DFT (r2SCAN) predicts that Rh5Pd [P-3m1] has a density of 12.31 g/cm³, an avg. NN distance r_NN of 2.678 Å, a lattice parameter a of 2.702 Å, a unit-cell parameter c of 13.25 Å and an average Rh-site bond length (12 nearest neighbors) of 2.698 Å.

SevenNet-l3i5 (machine-learned potential) predicts that Pb3BiO6 [R-3] has a lowest optical-branch frequency at the BZ center (negative for an imaginary mode) of 63.98 1/cm.

DFT (r2SCAN) predicts that SrLu2HfO6 [R-3] (+2% biaxial strain in the (0001) plane) has an atomic volume of 15.4 Å³ per atom.

WC gives Cd₅Mg₃S₇Te [Cm, no. 8] a conduction-band effective mass of 0.17 m_e.

r2SCAN+D3(BJ) predicts that CTe₂ [R3̄c, no. 167] (at 1 GPa) has an atomic volume of 31.1 Å³ per atom.

r2SCAN0 predicts that AlFeLa₂O₆ [C2/m, no. 12] ((001) biaxial strain, ε = +3%) has a computed energy band gap of 4.83 eV.

SevenNet-0 (machine-learned potential) predicts that Al₂C₃W₅ [R3̄m, no. 166] (at 15 GPa) has an atomic volume of 12.0 Å³ per atom.

r2SCAN+D3(BJ) gives C₄Se₆ [P2₁/c, no. 14] (remark: doubtful: it relaxed to a cell whose proportions differ from the given one's by over 8%) a conduction-band effective mass of 1.31 m_e.

hybrid DFT (HSE06) predicts that Si₄TaTi [P2/c, no. 13] has an atomic volume of 14.1 Å³ per atom.

r2SCAN+rVV10 gives Ge₂S₃ [R3̄, no. 148] (remark: doubtful: it includes the strain energy of another functional's geometry) a heat of formation of -0.21 eV per atom.

DFT (r2SCAN) predicts that AgAu₂In [I4/mmm, no. 139] has a density of 13.93 g/cm³ and an average Ag-site bond length (12 nearest neighbors) of 2.964 Å.

In the lab, unstrained Co2Np (cubic Laves phase (MgCu2 type), Fd-3m) shows an ordered moment of 0.5 μB (for Np, neutron diffraction or Mössbauer). DFT-PBEsol predicts that Co₂Np [Fd3̄m, no. 227] ((001) biaxial strain, ε = +1.5%) has a D(E) averaged from about 0.2 eV below to about 0.2 eV above E_F of 2.423 states/eV per atom, a largest atomic spin magnetic moment of 0.000 μ_B, a strain energy of 10.72 meV atom⁻¹ and a mean in-plane stress σ_∥ (positive = tensile) of 5.665 GPa.

WC gives AlCo₄GeMn₂ [P4/mmm, no. 123] (uniaxially strained by +3% along [001]) a magnetic moment of 1.13 μB/atom.

MS0 gives Co₂LaMgSb₂ [P3̄m1, no. 164] a D(E) averaged from about 0.2 eV below to about 0.2 eV above E_F of 0.671 states/eV per atom.

MACE-MPA-0 (machine-learned potential) gives Al₄CaMg [F4̄3m, no. 216] a bulk elastic modulus of 58 GPa.

PET-MAD-S 1.6+D3(BJ) (machine-learned potential) predicts that CdMg₂Te₄Zn [I4̄2m, no. 121] ((001) biaxial strain, ε = +1%) has a strain energy of 0.752 meV atom⁻¹ and a mean in-plane stress σ_∥ (positive = tensile) of 0.386 GPa.

SevenNet-l3i5 (machine-learned potential) predicts that MnRh₂V [P4/mmm, no. 123] (remark: not the ground state; doubtful: it relaxed to a cell whose proportions differ from the given one's by over 8%) has an atomic volume of 13.9 Å³ per atom.

DFT (r2SCAN) gives ScTaCoSi2 [C2/m] (at 8 GPa) a lattice parameter a of 9.376 Å, a cell length b of 3.820 Å, a unit-cell parameter c of 8.974 Å, a density of 8.029 g/cm³, an avg. NN distance r_NN of 2.371 Å and a shortest Co nearest-neighbour distance of 2.191 Å.

WC predicts that tetragonal rutile O₂V (90° spin spiral) has a magnetic moment of 0.00 μB/atom.

Measurements on CuO2Sr (phase not stated) at ambient pressure find an optical gap of 1.8 eV (charge-transfer gap). DFT (r2SCAN) gives tetragonal CuO₂Sr (at 8 GPa) a computed energy band gap of 0.00 eV.

DFT-PBEsol gives MgHg3S2Se2 [R-3m] a D(E) averaged from about 0.2 eV below to about 0.2 eV above E_F of 0.408 states/eV per atom.

SevenNet-0 (machine-learned potential) gives Ca2Au2Cu3 [C2/m] (-2.4% uniaxial strain along [001]) an atomic volume of 19.2 Å³ per atom.

r2SCAN+D3(BJ)-ATM predicts that AlIr₆Zn₅ [Immm, no. 71] (uniaxially strained by -2% along [100]) has an atomic volume of 13.3 Å³ per atom.

DFT-PBEsol gives AsBHfTi [P6₃mc, no. 186] (using the HfTiAsP cell parameters) a D(E) averaged from about 0.2 eV below to about 0.2 eV above E_F of 0.407 states/eV per atom, a G_VRH of 68.83 GPa, an E_VRH of 166.0 GPa, a single-crystal elastic constant C11 of 154.4 GPa, a single-crystal elastic constant C12 of 41.66 GPa and a single-crystal elastic constant C13 of 67.81 GPa.

DFT (LDA) predicts that As₄N₃NaO₆ [P6/mmm, no. 191] has a heat of formation of -1.04 eV per atom.

rev-vdW-DF2 predicts that In4Bi2Se9 [P-1] has a conduction-band effective mass of 0.49 m_e.

Experimentally, Ag (Fm-3m) at ambient pressure has a volume of 16.87 Å³/atom (diffraction). SCC-DFTB (tight binding) predicts that Ag [Im3̄m, no. 229] (at 7.5 GPa) has an atomic volume of 18.1 Å³ per atom.

SCAN+rVV10 gives Cl₆KMnNa [P312, no. 149] (remark: doubtful: it includes the strain energy of another functional's geometry) a heat of formation of -1.64 eV per atom.

DFT-PBEsol gives MgTiGa2 [P4/mmm] a Debye temperature (elastic) of 454.4 K.

vdW-DF2 gives Co₄Fe₃Pt₃ [P3m1, no. 156] a heat of formation of 0.06 eV per atom.

In experiments on GaLiSe2 (Pna21), the volume is 22.98 Å³/atom (diffraction). r2SCAN+D3(BJ) predicts that GaLiSe₂ [Ibam, no. 72] has an atomic volume of 22.0 Å³ per atom.

DFT (r2SCAN) predicts that SnTaW₂ [Ama2, no. 40] has a heat of formation of 0.16 eV per atom.